We ran DFT-PBEsol on AlBNAs (#25) and found that its heat of formation is -0.28 eV/atom.

We ran MACE-MPA-0 (machine-learned potential) on BaAuZn2Ga (#44) (under 2 GPa) and found that its lowest zone-center optical phonon frequency (negative if imaginary) is 27.24 cm^-1.

We ran PET-OMAD-S+D3(BJ) (machine-learned potential) on Cs2Sn2Br5Cl (#26) and found that its heat of formation is -1.50 eV/atom.

When LiScSn2O6 (#146) (-1.2% [0001] uniaxial strain) is calculated with r2SCAN+rVV10, the E(ε) − E(0) is 0.997 meV per atom and the uniaxial stress σ (positive in tension) is -2.334 GPa.

We ran DFT-HSE06 on LaBiSc2O6 (#146) and found that its crystal density is 6.546 g cm⁻³, its average distance from each atom to its closest neighbor is 2.126 Å, its a-axis length is 5.734 Å, its length of lattice vector c is 14.27 Å and its average of the 6 shortest interatomic distances from the Sc site is 2.112 Å.

When Hf2CrIn (#123) (+1.6% [100] uniaxial strain) is calculated with DFT-HSE06, the V/N is 19.2 Å^3/atom.

When La4SnGe3 (#8) (-3% equibiaxial strain in (010), other strain components zero) is calculated with DFT-HSE06, the calculated electronic band gap is 0.00 eV.

When AuSn2 (C2/m) is calculated with DFT-HSE06, the V/N is 23.8 Å^3/atom. Measurements on AuSn2 (Pbca) find a volume of 23.72 Å³/atom (diffraction).

We ran revTPSS on Tl2SnTe (#122) and found that its heat of formation is 0.11 eV/atom.

We ran DFT (LDA) on Zr2MoAu (#225) and found that its electronic density of states near the Fermi level (within about 0.2 eV) is 0.755 states/eV per atom and its average v_F is 4.398 10⁵ m/s.

We ran SevenNet-0 (machine-learned potential) on Cd2Zr3O8 (#12) and found that its G_H is 27.87 GPa, its Hill-averaged Young's modulus is 76.56 GPa, its ν (Hill average) is 0.373, its longitudinal acoustic velocity (polycrystalline average) is 5.052 km/s, its shear sound speed (polycrystalline) is 2.271 km/s and its Debye characteristic temperature from elastic data is 310.6 K.

We ran PET-OMat-S (machine-learned potential) on In3Se2S2 (#12) (-4.5% isotropic strain within the (001) plane) and found that its E(ε) − E(0) is 29.07 meV per atom and its mean in-plane normal stress in the tension-positive convention is -4.454 GPa.

When VSeBr (#11) (under 2 GPa) is calculated with HSE06+D3, the a-axis length is 5.998 Å, the unit-cell parameter b is 3.601 Å, the length of lattice vector c is 6.068 Å, the crystal density is 5.316 g cm⁻³, the average distance from each atom to its closest neighbor is 2.467 Å and the min. Se–1NN distance is 2.389 Å.

When TiSi (P21/m) is calculated with PBEsol+DMFT, the largest long-lived d-shell local moment in the paramagnetic state is 0.086 μB, the maximum equal-time d-shell moment is 1.642 μB and the quasiparticle mass enhancement 1/Z is 1.145.

We ran DFT-r2SCAN on Bi2WO6 (#41) (remark: doubtful: two programs disagree under PBEsol) and found that its min. W–1NN distance is 1.793 Å.

When Pt3TeS2Se3 (#8) (-3% [010] uniaxial strain, lateral dimensions fixed) is calculated with vdW-DF-cx, the electronic density of states near the Fermi level (within about 0.2 eV) is 0.159 states/eV per atom.